DFT results

We ran r2SCAN+rVV10 on Sc2InAl3Mg3O12 (Cm, #8) (+1.5% (001) biaxial strain) and found that its theoretical min. direct gap is 4.251 eV.
When GeSi2O6 (C222, #21) (+0.5% (001) biaxial strain) is calculated with PET-OMat-S (machine-learned potential), the strain energy is 0.276 meV per atom and the mean in-plane stress (negative in compression) is 0.594 GPa.
We ran GGA-PBE on LuNiB4 (Pbam, #55) and found that its heat of formation is -0.57 eV atom⁻¹.
We ran HSE06@PBE on KLaSn2O6 (Amm2, #38) (+1% (010) biaxial strain) and found that its theoretical min. direct gap is 3.023 eV.
We ran GGA-PBEsol on ScGa3O6 (Cm) (+2% biaxial strain in the (001) plane) and found that its strain energy is 4.661 meV per atom and its mean in-plane stress (negative in compression) is 3.741 GPa.
When MoSSe (P-6m2, #187) is calculated with GFN1-xTB (tight binding) (remark: doubtful: it relaxed to a cell whose proportions differ from the given one's by over 8%), the theoretical VBM–CBM gap is 0.52 eV. Measurements on MoSSe (P3m1) find a band gap of 1.96 eV (film, 1 layer, 13 K, scanning tunnelling spectroscopy).
We ran GGA-PBE on a free-standing 2D crystal of MnFePBr and found that its theoretical VBM–CBM gap is 0.00 eV.
We ran r²SCAN on MnSi (P213, #198) (in the MnGe lattice) and found that its near-Fermi-level density of states (DOS, window half-width ≈ 0.2 eV) is 0.346 states/eV per atom, its spin polarisation near the Fermi level is -34.57 % and its highest spin magnetic moment among all atomic sites is 2.423 μ_B. When unstrained MnSi (cubic B20, P213) is measured, the ordered moment is 0.4 μB (for Mn, helimagnetic ordered state).
When NaLiS2 (P63/mmc) is calculated with GGA-PBEsol, the lowest zone-center optical phonon frequency (negative if imaginary) is -49.57 cm⁻¹.
When HgZnSe2 (R3m, #160) is calculated with PET-OMat-S (machine-learned potential), the lowest zone-center optical phonon frequency (negative if imaginary) is 33.63 cm⁻¹.
We ran GGA-PBE on CuGaTi2O6 (R3) (+0.8% uniaxial strain along [1-100]) and found that its length of lattice vector a is 5.138 Å, its c lattice constant is 13.87 Å, its D_calc is 5.137 g cm⁻³, its avg. NN distance r_NN is 1.917 Å, its shortest Ga–neighbor distance in the first coordination shell is 1.965 Å and its maximum first-shell bond length around gallium is 2.126 Å.
When Pb2SnTiO6 (Pmm2) is calculated with r²SCAN, the effective mass of electrons is 0.60 mₑ.
We ran GGA-PBEsol on elpasolite Cs2LiYCl6 (Fm-3m, #225) (remark: without LO-TO splitting) and found that its highest optical phonon frequency at Γ is 281 cm⁻¹.
When LaMgGa (P-6m2, #187) is calculated with GGA-PBEsol, the near-Fermi-level density of states (DOS, window half-width ≈ 0.2 eV) is 0.951 states/eV per atom and the average v_F is 2.917 10⁵ m/s.
We ran MACE-MPA-0 (machine-learned potential) on ScHf2Nb (Pmm2, #25) and found that its Hill shear modulus is 36.67 GPa, its Young's modulus E in the Hill approximation is 99.19 GPa, its ν_H is 0.352, its speed of sound (longitudinal, polycrystalline) is 4.090 km/s, its v_t (polycrystal) is 1.953 km/s and its Debye characteristic temperature from elastic data is 235.7 K.
When SnCdTe2 (R-3m, #166) is calculated with GGA-PBE, the volume per atom is 31.0 Å³ per atom.
When HfZrSi2O8 (I-4m2, #119) (+4.5% (001) biaxial strain) is calculated with GGA-PBEsol, the length of lattice vector a is 6.904 Å, the c lattice constant is 5.846 Å, the D_calc is 5.409 g cm⁻³, the avg. NN distance r_NN is 1.747 Å, the shortest Zr–neighbor distance in the first coordination shell is 2.224 Å and the maximum first-shell bond length around zirconium is 2.240 Å.
We ran TPSS on Ti3VO8 (Cmmm, #65) (+1.2% (001) biaxial strain) and found that its magnetization M is 0.08 μ_B/atom.
When a sheet of Al2TeSe is calculated with GGA-PBEsol, the avg. NN distance r_NN is 2.516 Å, the height difference Δz between the highest and lowest atoms is 5.267 Å, the length of lattice vector a is 3.897 Å, the unit cell dimension b is 20.14 Å and the average distance from the Al site to its 4 nearest neighbors is 2.562 Å.
We ran DFT-LDA on moncheite (PtTe2) (remark: without LO-TO splitting) and found that its highest optical phonon frequency at Γ is 172 cm⁻¹.
When cubic LaFeO3 (Pm-3m, #221) (6 GPa) is calculated with GGA-PBE, the length of lattice vector a is 3.819 Å, the D_calc is 7.236 g cm⁻³, the avg. NN distance r_NN is 2.068 Å, the shortest Fe–neighbor distance in the first coordination shell is 1.910 Å, the maximum first-shell bond length around iron is 1.910 Å and the volume change is -3.810 %. In experiments on LaFeO3 (orthorhombic perovskite, Pbnm, Pnma) at ambient pressure, the density is 6.705 g/cm³ (powder, XRD Rietveld refinement).
We ran r²SCAN on KScHf2O6 (P4/mmm) (remark: doubtful) and found that its directionally averaged hole effective mass (harmonic mean) is 1.253 mₑ.
We ran r2SCAN+rVV10 on MgSiO3 ilmenite (-2% [0001] uniaxial strain) (remark: without LO-TO splitting) and found that its highest optical phonon frequency at Γ is 818 cm⁻¹. Measurements on unstrained MgSiO3 (R-3) find a highest zone-centre phonon of 802 cm⁻¹ (powder, 293 K, Raman spectroscopy).
When TaMo (Cmmm, #65) is calculated with GGA-PBEsol, the incompressibility is 243 GPa.
When CaSe2 (I4/mmm, #139) (ε = +3% along [001], all other strain components zero) is calculated with r2SCAN+rVV10, the lowest zone-center optical phonon frequency (negative if imaginary) is 40.84 cm⁻¹.
We ran r²SCAN on Ni2Co5Pt3 (P3m1, #156) (remark: doubtful: it includes the strain energy of another functional's geometry) and found that its heat of formation is 0.04 eV atom⁻¹.
When Ga3As2Bi (I-4m2, #119) (in the Ga3As2Sb lattice) is calculated with r²SCAN, the single-crystal elastic constant C44 is 45.82 GPa, the ν_H is 0.272, the speed of sound (longitudinal, polycrystalline) is 4.333 km/s, the v_t (polycrystal) is 2.424 km/s and the Debye characteristic temperature from elastic data is 275.8 K.
When LaNi2Si3 (P6/mmm) (+2.4% biaxial strain in the (0001) plane) is calculated with GGA-PBEsol, the near-Fermi-level density of states (DOS, window half-width ≈ 0.2 eV) is 0.479 states/eV per atom, the strain energy is 12.19 meV per atom and the mean in-plane stress (negative in compression) is 5.263 GPa.
We ran PET-OMat-S (machine-learned potential) on MoSnPt2S8 (C2/m, #12) and found that its volume per atom is 22.1 Å³ per atom.
When rocksalt BaS is calculated with r²SCAN, the volume per atom is 33.4 Å³ per atom. As measured, BaS (Fm-3m) has a volume of 32.58 Å³/atom (diffraction).
We ran DFT-LDA on AuGaF4 (Cmmm, #65) (remark: doubtful: the gap is so narrow that the bands may be crossed or inverted) and found that its theoretical VBM–CBM gap is 0.12 eV.
When Al4P2AsSb (Pmm2) (-3% biaxial strain in the (010) plane) is calculated with DFT-LDA, the volume per atom is 21.6 Å³ per atom.